[GGA-PBE] Hg3Cd3STe5 in Pmmm: enthalpy of formation = -0.2 eV per atom
[PET-OMAD-S (machine-learned potential)] In3As2Sb in Cm: mean atomic volume = 30 Å³/atom
[GGA-PBE] Si5C3Ge2 in R3m (remark: doubtful: it includes the strain energy of another functional's geometry): enthalpy of formation = 0.4 eV per atom
[DFT-LDA] TiSeTe, 2D sheet: DOS within ~0.2 eV of EF = 0.454 states/eV per atom
[MACE-MPA-0 (machine-learned potential)] SnWO5 in I4mm (remark: without LO-TO splitting): ω_max(Γ) = 929 cm^-1
[GGA-PBEsol] Zn6SeS2Te3 in P31m, +0.8% biaxial strain in the (0001) plane (remark: without LO-TO splitting): ω_max(Γ) = 299 cm^-1
[GGA-PBE] rhombohedral BiFeO3 in R3c, +0.8% uniaxial strain along [0001] (remark: not the ground state): DOS within ~0.2 eV of EF = 0.600 states/eV per atom, spin polarization near the Fermi level = -55.14 %, maximum site-projected spin moment = 3.122 μ_B; vs expt.: unstrained BiFeO3 (R3c): ordered moment 3.8 μB (for Fe, approximate)
[PET-MAD-S 1.6 (machine-learned potential)] Na3V6N11 in P4bm, +1.2% biaxial strain in the (100) plane: mean atomic volume = 14 Å³/atom
[GFN1-xTB (tight binding)] ZrPtSe4 in P2/m, at 1 GPa (remark: doubtful: it relaxed to a cell whose proportions differ from the given one's by over 8%): mean atomic volume = 21 Å³/atom
[EAM (force field)] NiAgCu2 in R-3m: lowest zone-center optical phonon frequency (negative if imaginary) = 52.41 cm^-1
[GGA-PBEsol] L10 NiPt, opposite spins on successive (100) layers: DOS within ~0.4 eV of EF = 1.721 states/eV per atom, maximum site-projected spin moment = 0.000 μ_B, total energy minus that of the run with ferromagnetic starting moments = 16.56 meV per Ni atom; vs expt.: Ni0.5Pt0.5 (alloy, Fm-3m): ordered moment 0.28 μB (for Ni, magnetic diffuse neutron scattering)
[HSE06@PBE] CaCdF4 in R-3m, (10-10) biaxial strain, ε = +2.25%: calculated lowest direct bandgap = 6.439 eV
[GGA-PBEsol] Ge2SSe in R-3m: stiffness matrix element C44 = 73.12 GPa, polycrystalline Poisson's ratio ν (Hill average) = 0.202, longitudinal sound speed in the polycrystalline material = 5.118 km/s, transverse elastic wave velocity in the polycrystal = 3.128 km/s, elastic-constant Debye temperature TD = 377.3 K
[CHGNet 0.3.0 (machine-learned potential)] barium orthoplumbate in I4/mmm, at the lattice parameters of Ba2SnO4: bulk modulus B = 130 GPa
[MACE-MPA-0 (machine-learned potential)] NaLaZr2O6 in P4/mmm: VRH shear modulus G = 69.29 GPa, VRH Young's modulus = 182.5 GPa, stiffness matrix element C11 = 295.8 GPa, stiffness matrix element C12 = 82.23 GPa, stiffness matrix element C13 = 105.8 GPa, stiffness matrix element C33 = 322.4 GPa
[GGA-PBE] Ca2FeSbO6 in P21/m, (100) biaxial strain, ε = +3% (remark: not the ground state; doubtful): DOS within ~0.4 eV of EF = 0.165 states/eV per atom, spin polarization near the Fermi level = -38.50 %
[GGA-PBE] In2GaAs3 in P3m1: VRH shear modulus G = 27.49 GPa, VRH Young's modulus = 69.97 GPa, stiffness matrix element C11 = 91.15 GPa, stiffness matrix element C12 = 33.12 GPa, stiffness matrix element C13 = 27.75 GPa, stiffness matrix element C33 = 102.6 GPa
[GGA-PBE] Hf4Cr2CN in P-3m1: enthalpy of formation = -0.4 eV per atom
[GGA-PBEsol] SnSiO4 in P-3m1: calculated lowest direct bandgap = 1.855 eV
[GGA-PBEsol] MgZnSiO4 in I212121, +1% uniaxial strain along [010]: mean atomic volume = 11 Å³/atom
[GGA-PBE] TaGeSi in I4mm (remark: doubtful: differences from other cells or methods may come from unequal k-meshes, smearings or other settings; without LO-TO splitting): ω_max(Γ) = 290 cm^-1
[DFT-LDA] B2 TiCo, [111] axis strained by -2.25%, remaining dimensions unchanged (remark: doubtful): E(ε) − E(0) = 5.857 meV atom⁻¹, uniaxial stress (+ tensile, − compressive) = -7.250 GPa
[PW91] B2 YRh, at 8 GPa: mean atomic volume = 19 Å³/atom; vs expt.: YRh (Pm-3m) at ambient pressure: volume 19.77 Å³/atom (diffraction)
[PET-OMAD-S+D3(BJ) (machine-learned potential)] ordered AlP0.5As0.5 in R3m: enthalpy of formation = -0.4 eV per atom
[GGA-PBE] CaPbHf2O6 in P4/mmm: calculated bandgap = 3.0 eV
[rev-vdW-DF2] VMo3Te2S6 in Pm, +1.6% uniaxial strain along [100], other dimensions held: DOS within ~0.4 eV of EF = 0.414 states/eV per atom
[r2SCAN+rVV10] Hf2ZrS2Se4, 2D sheet, +0.75% in-plane uniaxial strain perpendicular to the shortest lattice vector (remark: doubtful): electron effective mass m* = 0.43 m_e
[PET-MAD-S 1.6 (machine-learned potential)] Hf3ZrO8 in Pmm2, +1% uniaxial strain along [001], other dimensions held: E(ε) − E(0) = 1.136 meV atom⁻¹, uniaxial stress (+ tensile, − compressive) = 3.115 GPa
[GGA-PBE] lanthanum lutetium oxide in P3m1, (0001) biaxial strain, ε = -2.4%: calculated bandgap = 4.2 eV; vs expt.: unstrained LaLuO3 (perovskite, Pnma): optical gap 5.6 eV
[PBEsol0] TiSO5 in Pnma, at 4.5 GPa: calculated bandgap = 4.5 eV
[GGA-PBE] indium gallium zinc oxide in R3m: cell length a = 3.354 Å, unit-cell parameter c = 26.10 Å, ρ_calc = 6.151 g/cm3, ⟨dNN⟩ = 2.008 Å; vs expt.: InGaZnO4 (amorphous): density 5.9 g/cm³ (film, X-ray reflectivity)
[MACE-MPA-0 (machine-learned potential)] Mg2HgIn2Si in Pm: mean atomic volume = 23 Å³/atom